DFT results

[DFT-r2SCAN] NiPdGe₂ (Pmn2₁), (001) plane strained biaxially by +0.75%: cell length a = 3.549 Å, lattice parameter b = 5.594 Å, c = 6.005 Å, theoretical density = 8.646 g cm⁻³, ⟨d_NN⟩ = 2.416 Å, min. Pd–1NN distance = 2.406 Å
[CHGNet 0.3.0 (machine-learned potential)] MgPb2TeO6 (Fm-3m): cell volume per atom = 13 Å3/atom [lab value: volume = 12.79 Å³/atom (diffraction)]
[DFT-HSE06] FeSe (Fm-3m) (remark: not the ground state): maximum local spin moment = 3.669 μB
[WC] fluorite-type nickel disilicide, (111) plane strained biaxially by -2%: DOS near E_F (about ±0.2 eV) = 0.306 states/eV per atom, average electron speed at the Fermi level = 6.286 10⁵ m/s
[DFT-PBEsol] thortveitite-type indium germanate: cell volume per atom = 13 Å3/atom [lab value: volume = 12.73 Å³/atom (300 K, diffraction)]
[DFT-PBEsol] YCaPS (P4/mmm): cell volume per atom = 22 Å3/atom
[DFT (LDA)] rock-salt zirconium monocarbide (remark: without LO-TO splitting): ω_max(Γ) = 452 cm⁻¹ [lab value: zone-centre TO phonon = 13 THz (zone-centre optical mode, TO and LO not distinguished)]
[DFT-HSE06] gallium(III) phosphide (GaP), with the lattice vectors of AlP: computed energy band gap = 2.3 eV [lab value: unstrained GaP (zincblende, F-43m): band gap = 2.2 eV (300 K)]
[DFT-PBEsol] In₂ScBN₄ (C2/m): electron effective mass m* = 0.13 m0
[DFT-r2SCAN] Lu₂AsN₂ (I4/mmm), at 2 gigapascals: cell length a = 3.533 Å, theoretical density = 9.237 g cm⁻³, ⟨d_NN⟩ = 2.395 Å, mean distance d_avg of the 4 nearest atoms from the Lu site = 2.202 Å
[SevenNet-0 (machine-learned potential)] PbZrBa₂O₆ (P4/mmm): B_0 = 119 GPa
[Stillinger-Weber (force field)] ordered Cd₀.₂₅Zn₀.₇₅Se₀.₅Te₀.₅ (Pm): B_0 = 64 GPa